When NbW3Se5Te3 (P3m1) (-1.5% uniaxial strain along [0001]) is calculated with rVV10, the volume is 23 Å³ per atom.

We ran PBE0-1/3 on sodium dimolybdate (P-1, triclinic) and found that its volume is 14 Å³ per atom.

We ran rVV10 on C6H8Cl6Cu2N4 (P-1) (-2.4% biaxial strain in the (001) plane, other dimensions held) (remark: not the ground state) and found that its largest spin moment on one atom is 0.517 μB, its energy relative to the unstrained cell is 3.466 meV/atom and its mean in-plane stress, positive in tension is -1.911 GPa.

When PtO (F-43m) is calculated with DFT-r2SCAN, the volume is 15 Å³ per atom. Experimentally, PtO (P42/mmc) has a volume of 12.34 Å³/atom (diffraction).

We ran HSE06+D3(BJ) on C18H12N2O2 (C2, monoclinic) (at 6 GPa) and found that its calculated band gap is 3.5 eV.

When monoclinic zirconia (P2_1/c, monoclinic) is calculated with HLE17, the calculated band gap is 4.0 eV. When ZrO2 (P21/c) is measured, the band gap is 5.5 eV.

When WTa2 (P-1, triclinic) is calculated with DFT-r2SCAN, the density is 17.51 g/cm³, the mean distance to the nearest neighbour is 2.772 Å, the lattice constant a is 2.840 Å, the lattice constant b is 5.376 Å, the lattice constant c is 7.093 Å and the mean distance from the Ta site to its 8 nearest neighbours is 2.826 Å.

When Rb2WBr2I4 (I4/mmm) is calculated with SevenNet-l3i5 (machine-learned potential) (remark: without LO-TO splitting), the highest zone-center phonon frequency is 208 cm⁻¹.

We ran rev-vdW-DF2 on Mn2CrTe6 (C2/m) and found that its formation energy is -0.2 eV per atom.

We ran DFT-r2SCAN on SrPb2SnTe3S (Pm, monoclinic) (+2% uniaxial strain along [100], other dimensions held) and found that its mean electron effective mass is 0.37 electron masses.

We ran PET-OMat-S (machine-learned potential) on Ga2Al4N5P (P3m1) (remark: without LO-TO splitting) and found that its highest zone-center phonon frequency is 795 cm⁻¹.

When Cu8Sn (I4/mmm, tetragonal) is calculated with DFT-HSE06, the density of states within about 0.2 eV of the Fermi level is 0.218 states/eV per atom.